Computed values

Formula; Symmetry; System; Functional; Remark; Highest Γ-point phonon frequency [cm⁻¹]; experimental value
orthorhombic Ge3Si; Pmma; (010) in-plane biaxial strain of +1.5%; Tersoff (force field); without LO-TO splitting; 420; -
orthorhombic In4BSb5; Imm2; -; PBEsol; without LO-TO splitting; 524; -
monoclinic Ir2Ag5; C2/m; -; PBEsol; without LO-TO splitting; 200; -
rhombohedral ZnAl2S4; R-3m; -; HSE06+D3(BJ); without LO-TO splitting; 610; -
tetragonal Sr2Ir2InSi; P4mm; -; HSE06; without LO-TO splitting; 351; -
orthorhombic Ga6PAs4Sb; Pmm2; -; r2SCAN; without LO-TO splitting; 349; -
Ga5Al3N8; P3m1; -; r2SCAN; without LO-TO splitting; 847; -
Si3C; C2/m; -; PBEsol; without LO-TO splitting; 699; -
monoclinic Mg3Ge2ZnO6; Pm; -; rVV10; without LO-TO splitting; 595; -
Al2NP; R3m; -; PBEsol+D3(BJ); without LO-TO splitting; 657; -
Pd3In; Pm-3m; -1.6% uniaxial strain along [110]; PBEsol; without LO-TO splitting; 210; -
triclinic SnHfSiGeO7; P1; -; MACE-MPA-0 (machine-learned potential); without LO-TO splitting; 897; -
tetragonal PdFeOTe; P4/nmm; under uniaxial strain of -0.5% in the [110] direction; PBEsol; without LO-TO splitting; 569; -
trigonal MoSiGe; P3_212; (0001) in-plane biaxial strain of +1.5%; PBEsol; without LO-TO splitting; 358; -
In2O3; R-3; +1.5% shear strain between [11-20] and [1-100]; PBEsol; without LO-TO splitting; 588; In2O3 (Ia-3): highest zone-centre phonon = 636 cm⁻¹ (at 10 K, by Raman spectroscopy, on a single crystal)
Nb2MoCo; P4/mmm; +3.6% uniaxial strain along [001]; SevenNet-l3i5 (machine-learned potential); without LO-TO splitting; 209; -
trigonal CsPbBiBr6; P312; same cell size and shape as CsPbBiCl6; PBEsol; without LO-TO splitting; 161; -
Ti2Cr; Cmcm; at 8 GPa; PBEsol; without LO-TO splitting; 284; -
monoclinic TlCu3O2; P2; -; PBEsol; without LO-TO splitting; 719; -
SrAuSb; P-6m2; -0.8% uniaxial strain along [11-20]; PBEsol; without LO-TO splitting; 161; -
monoclinic CsI2; C2/m; -; LDA; without LO-TO splitting; 165; -
rhombohedral In7P4Sb3; R3m; -; r2SCAN; without LO-TO splitting; 315; -
cubic TaCu2Al; Fm-3m; -; EAM (force field); without LO-TO splitting; 245; -
TaIrGe; F-43m; -; PBEsol; without LO-TO splitting; 210; -